{"formula": "HfIr₂NiSi₄", "sg": "Pm", "xc": "DFT (r2SCAN)", "⟨d_NN⟩ (Ir site, 10-fold coordination) [Å]": 2.674}
{"formula": "NaSbBr₂Cl₂", "sg": "Pm", "case": "+3% isotropic strain within the (100) plane", "xc": "DFT-LDA", "computed lowest direct bandgap [eV]": 1.867}
{"formula": "rocksalt LiH", "case": "-0.8% strain applied along the [111] axis", "experiment": "unstrained LiH (Fm-3m): static permittivity 12.9 (298 K, 7Li isotope)", "xc": "PBEsol+D3(BJ)", "static relative permittivity": 13}
{"formula": "SnWO₅", "sg": "Pm", "xc": "DFT (PBEsol)", "remark": "doubtful", "electron effective mass [m_0]": 0.45}
{"formula": "Zn₃S₂Te", "sg": "I-4m2", "case": "-3% isotropic strain within the (001) plane", "xc": "DFT (r2SCAN)", "lowest optical-branch frequency at the BZ center (negative for an imaginary mode) [cm⁻¹]": 60.40}
{"formula": "fcc Ni", "case": "spins antiparallel between neighbouring (001) planes", "xc": "DFT-LDA", "remark": "doubtful", "density of states within about 0.4 eV of the Fermi energy [states/eV per atom]": 2.182}
{"formula": "Ba2SbVO6", "sg": "P4/mmm", "case": "no spin", "xc": "LDA+U", "remark": "doubtful: the average over energy may be far from the value at the Fermi level itself, and can even change the other way", "density of states within about 0.4 eV of the Fermi energy [states/eV per atom]": 0.234}
{"formula": "CdHfMoO₆", "sg": "P312", "xc": "DFT (PBE)", "mean atomic volume [Å³ per atom]": 13}
{"formula": "CoPt₃Ni₂Cu₆", "sg": "Pmm2", "case": "-1.2% isotropic strain within the (100) plane", "xc": "EAM (force field)", "total energy per atom referenced to zero strain [meV/atom]": 2.622, "mean in-plane stress σ_∥ (positive = tensile) [GPa]": -2.992}
{"formula": "Pb₃Cd₃S₂Se₄", "sg": "P4mm", "case": "+0.8% isotropic strain within the (110) plane", "xc": "DFT (r2SCAN)", "remark": "doubtful: the result may have an error that comes from the set-up or the analysis", "distance from lead to the furthest atom in its first coordination sphere [Å]": 3.329}
{"formula": "PdNi", "sg": "Pm-3m", "xc": "optB88-vdW", "magnetic moment [μ_B/atom]": 0.0}
{"formula": "HfNbSeSTe₂", "case": "atomically thin sheet, uniaxially strained in-plane by +4.8%, normal to a shortest lattice vector", "xc": "r2SCAN+SOC", "WF [eV]": 4.8}
{"formula": "Rb₂HgF₄", "sg": "I4/mmm", "experiment": "a = 4.556 Å (single crystal, single-crystal diffraction)", "xc": "DFT (r2SCAN)", "unit-cell edge length a [Å]": 4.589, "lattice constant c [Å]": 13.76, "calculated density [g/cm³]": 5.128, "average nearest-neighbor distance ⟨d_NN⟩ [Å]": 2.391, "d_min(Hg–first shell) [Å]": 2.255, "distance from mercury to the furthest atom in its first coordination sphere [Å]": 2.294}
{"formula": "Mg₂STe", "sg": "P3m1", "case": "+1.2% isotropic strain within the (11-20) plane", "xc": "GW (G₀W₀@PBE)", "computed E_gap [eV]": 2.5}
{"formula": "Hf3Si3N8", "sg": "Pm", "xc": "HSE06@PBE", "computed E_gap [eV]": 3.4}
{"formula": "GeNb3C3Sn", "sg": "Pmm2", "xc": "DFT (r2SCAN)", "mean atomic volume [Å³ per atom]": 17}
{"formula": "Ni₂GeSi", "sg": "P2₁/m", "xc": "DFT (PBEsol)", "density of states within about 0.2 eV of the Fermi energy [states/eV per atom]": 0.276}
{"formula": "Ga3PAs2", "sg": "P3m1", "xc": "optB88-vdW", "computed lowest direct bandgap [eV]": 0.788}
{"formula": "Ta₂O₅", "sg": "Cmmm", "xc": "DFT (PBEsol)", "remark": "without LO-TO splitting", "highest-frequency Γ mode without LO–TO splitting [cm⁻¹]": 855}
{"formula": "anatase TiO₂", "sg": "I4₁/amd", "case": "+2% isotropic strain within the (001) plane", "xc": "DFT (PBEsol)", "total energy per atom referenced to zero strain [meV/atom]": 8.092, "mean in-plane stress σ_∥ (positive = tensile) [GPa]": 5.818}
{"formula": "beta-Si3N4", "sg": "P63/m", "case": "started as P63/m", "xc": "GFN1-xTB (tight binding)", "relative energy E_rel (reference: I-43d structure) [meV/atom]": -105.7}
{"formula": "CdBe₃Se₂Te₂", "sg": "Pm", "xc": "DFT (PBEsol)", "⟨d_NN⟩ (Be site, 4-fold coordination) [Å]": 2.378}
{"formula": "ZrW₄C₅", "sg": "P-6m2", "xc": "DFT (PBE)", "density of states within about 0.2 eV of the Fermi energy [states/eV per atom]": 0.346}
{"formula": "δ′-Ti₂N", "case": "-1.6% isotropic strain within the (001) plane", "xc": "GFN1-xTB (tight binding)", "total energy per atom referenced to zero strain [meV/atom]": 4.172, "mean in-plane stress σ_∥ (positive = tensile) [GPa]": -3.880}